{"formula": "K2MgH2F2 (001)", "sg": "No. 139", "case": "19.9 Å thick film", "xc": "PBE+D3(BJ)", "surface energy per unit area [J m⁻²]": 0.28}
{"formula": "akimotoite (MgSiO3)", "case": "substitutional bismuth impurity at the magnesium site, sublattice concentration 1/8", "xc": "PBE+D3", "remark": "doubtful: it includes the strain energy of another functional's geometry", "substitution energy E_sub [eV]": 8.83}
{"formula": "NbWMo2", "sg": "No. 65", "xc": "GGA-PBEsol", "incompressibility [GPa]": 264}
{"formula": "Li4AgF5", "sg": "No. 166", "case": "substitutional lead impurity at the silver site, sublattice concentration 1/4", "xc": "PBE+D3", "remark": "doubtful", "net spin magnetic moment per cell [μ_B]": 0.920}
{"formula": "cubic BaZrO3", "sg": "No. 221", "xc": "GGA-PBEsol", "speed of sound (longitudinal, polycrystalline) [km/s]": 6.853, "polycrystalline transverse sound velocity [km/s]": 3.965, "Debye characteristic temperature from elastic data [K]": 535.5, "measured": "Debye temperature 544 K (from elastic constants, ultrasonic pulse echo)"}
{"formula": "ZrTiO4", "sg": "C2/m", "case": "(100) surface, 12.1 Å film", "xc": "GGA-PBEsol", "average nearest-neighbor distance [Å]": 1.913, "extent of the slab's atomic coordinates along the surface normal [Å]": 10.58, "minimum distance between any two atoms [Å]": 1.801}
{"formula": "GeSi2N4", "sg": "No. 6", "case": "substitutional selenium impurity at the nitrogen site (site 6 of 8), sublattice concentration 1/16", "xc": "GGA-PBE", "net spin magnetic moment per cell [μ_B]": 1, "largest local magnetic moment (spin contribution) [μ_B]": 0.243}
{"formula": "MoSTe", "sg": "No. 164", "case": "at a (0001) biaxial strain of +3%, indices referred to the ordered structure's axes", "xc": "rev-vdW-DF2", "calculated occupied-unoccupied gap [eV]": 0.069}
{"formula": "Pd2GeSi", "sg": "No. 8", "xc": "r²SCAN", "remark": "doubtful: it includes the strain energy of another functional's geometry", "formation energy per atom [eV per atom]": -0.45}
{"formula": "Sn2STe (010)", "sg": "No. 8", "case": "4.3 Å thick film", "xc": "HSE06@PBE", "calculated E_gap [eV]": 1.59}
{"formula": "Y2PBrCl2", "sg": "No. 47", "xc": "MACE-MPA-0 (machine-learned potential)", "average volume per atom [Å^3/atom]": 28.6}
{"formula": "ScTaN2", "sg": "P63/mmc", "case": "neutral N vacancy, 32-atom cell", "xc": "GGA-PBE", "average outward movement of the atoms coordinating the defect site [Å]": 0.027, "maximum host-atom displacement Δr_max [Å]": 0.037}
{"formula": "cubic ZrC", "case": "substitutional hafnium impurity at the zirconium site, sublattice concentration 1/16", "xc": "GGA-PBE", "density of states within about 0.4 eV of the Fermi energy [states/eV per atom]": 0.156}
{"formula": "WMoSe2Te2", "sg": "No. 6", "case": "substitutional antimony impurity at the selenium site (site 3 of 4), Sb doping level: 25%", "xc": "PBE+D3(BJ)", "density of states within about 0.4 eV of the Fermi energy [states/eV per atom]": 0.360}
{"formula": "PdAl2", "case": "(111)-oriented film, with a thickness of about 14 Å", "xc": "rev-vdW-DF2", "work function Φ [eV]": 4.40}
{"formula": "MoVS2Te2", "sg": "No. 187", "case": "substitutional chlorine impurity at the sulfur site, Cl doping level: 12.5%", "xc": "PBE+D3(BJ)", "cell length a [Å]": 3.294, "cell parameter along the c axis [Å]": 12.89, "avg. dopant–NN distance (3 neighbors) [Å]": 2.525, "volumetric strain based on volume per atom [%]": 1.085}